r²SCAN gives KAsO3 (potassium metaarsenate) (space group No. 60) a ΔE(VB1–VB2) of 0.00 eV.
r2SCAN+rVV10 predicts that Cl3 La4 P2 (space group No. 164) has a D(EF) of 0.43 per eV per atom.
r²SCAN gives Ga2 Nb1 V1 (space group No. 123) a Ga 4p PDOS per atom integrated over occupied states of 2.3 and an occupied Ga 4p band center relative to the Fermi level of -3.95 eV.
r²SCAN predicts that Pd1 Pt1 Sn1 (space group No. 194) has a formation energy of -0.48 eV/atom.
r2SCAN+rVV10 predicts that Ir1 P1 Sr2 (space group No. 38) has a bare Drude plasma energy of 2.04 eV, a lowest bare plasma energy over all polarisations of 1.03 eV, an energy of the lowest-lying plasmon of 6.64 eV, a solar absorptance of an opaque sample of 59 %, a visible light transmittance of a 10 nm film of 34 % and a bandwidth of hyperbolic dispersion of 0.00 eV.
r²SCAN predicts that Ca2YZn (space group P4mm) has a colour parameter L* of 82, an a* coordinate in CIELAB color space of 3, a CIELAB b* of 9 and a CIELAB chroma C* of 10.
r²SCAN predicts that ThAu2In (space group Fm-3m) has a V/N of 22.8 Å³/atom. As measured, it has a volume of 22.09 Å³/atom (diffraction).
r²SCAN gives Al2 Cu1 Ir2 Zn1 Zr3 (space group No. 38) a real part of the relative permittivity at 633 nm of -0.49 and an imaginary dielectric function ε2(633 nm) of 25.
r²SCAN predicts that Ba2Rh5Sb4 (space group Fmmm) has a DOS at EF with SOC of 0.57 per eV per atom.
r²SCAN gives B4 Ru1 Yb1 (space group No. 55) a stiffness coefficient c11 of 485 GPa, a stiffness coefficient c12 of 102 GPa, a stiffness coefficient c13 of 102 GPa, a stiffness coefficient c22 of 487 GPa, a stiffness coefficient c23 of 103 GPa and a stiffness coefficient c33 of 421 GPa.
r²SCAN gives BaSnF4 (barium tetrafluorostannate) (space group No. 38) a mh* (∥ c) of 1.5 m0, a hole effective mass along the b axis of 1.6 m0 and a hole effective mass along a of 11 m0.
r²SCAN gives Ge1 Ni2 V1 (space group No. 11) a net magnetic moment μ of 0.00 μB per atom.